First-principles data

Task: estimate the PET-MAD-S 1.6+D3(BJ) (machine-learned potential) result for RbCs4Cl3Br2 (P4/mmm).
Answer: mean atomic volume 35.4 A^3/atom

Q: What does DFT (PBEsol) give for MnP-type iron(III) phosphide (Pnma, orthorhombic) ((001) biaxial strain, ε = +3%)?
A: The mean atomic volume is 11.4 A^3/atom.
In experiments on unstrained FeP (Pnma), the volume is 11.80 Å³/atom (diffraction).

Task: estimate the DFT (PBEsol) result for CrMoN<sub>2</sub> (P3m1, trigonal).
Answer: mean atomic volume 8.9 A^3/atom

Task: estimate the DFT (PBEsol) result for TaMo<sub>2</sub>GeSi<sub>5</sub> (Cm, monoclinic).
Answer: mean atomic volume 13.9 A^3/atom

Q: What does DFT (PBE) give for Ruddlesden-Popper Sr<sub>3</sub>Fe<sub>2</sub>O<sub>6</sub> ((110) biaxial strain, ε = -2.4%)?
A: The mean atomic volume is 13.4 A^3/atom.

Q: What does PET-MAD-S 1.6 (machine-learned potential) give for ScRh<sub>6</sub>C<sub>2</sub>Se<sub>2</sub> (Pm, monoclinic) ((010) biaxial strain, ε = +3%)?
A: The mean atomic volume is 14.9 A^3/atom.

Q: What does DFT (PBE) give for orthorhombic platinum monosilicide (Pnma, orthorhombic) ((001) biaxial strain, ε = +2%)?
A: The mean atomic volume is 15.7 A^3/atom.
Measurements on unstrained PtSi (Pnma) find a volume of 14.95 Å³/atom (diffraction).

Q: What does DFT (PBEsol) give for W<sub>2</sub>MoSi<sub>6</sub> (C222, orthorhombic) ((100) biaxial strain, ε = +1.2%)?
A: The mean atomic volume is 13.5 A^3/atom.

Task: estimate the DFT (PBEsol) result for Ta<sub>3</sub>NbV<sub>2</sub>N<sub>6</sub> (P321, trigonal) ((0001) biaxial strain, ε = -1.6%).
Answer: mean atomic volume 10.3 A^3/atom

Q: What does CHGNet 0.3.0 (machine-learned potential) give for CaHf<sub>2</sub>W<sub>2</sub>S<sub>6</sub> (P4/mmm, tetragonal) (at 5 GPa)?
A: The mean atomic volume is 18.2 A^3/atom.

Q: What does DFT (PBEsol) give for Al<sub>3</sub>As<sub>2</sub>Sb (Cm, monoclinic)?
A: The mean atomic volume is 24.9 A^3/atom.

Task: estimate the MACE-MPA-0 (machine-learned potential) result for Ta<sub>3</sub>Nb<sub>4</sub>TiC<sub>4</sub> (P3m1, trigonal).
Answer: mean atomic volume 13.9 A^3/atom

Q: What does r2SCAN+rVV10 give for gold(II) fluoride (Pbca, orthorhombic) (remark: doubtful)?
A: The mean atomic volume is 14.9 A^3/atom.

Task: estimate the EAM (force field) result for fluorite-type platinum dialuminide.
Answer: mean atomic volume 16.9 A^3/atom
Experiment gives PtAl2 (Fm-3m) a volume of 17.20 Å³/atom (diffraction).

Task: estimate the SCC-DFTB (tight binding) result for open-framework elemental silicon (Si24).
Answer: mean atomic volume 22.0 A^3/atom
In the lab, Si (Fd-3m) shows a volume of 20.02 Å³/atom (298 K, diffraction).

Q: What does PBE+U give for GdFe<sub>8</sub>AsP<sub>4</sub> (Pmmn, orthorhombic)?
A: The mean atomic volume is 12.6 A^3/atom.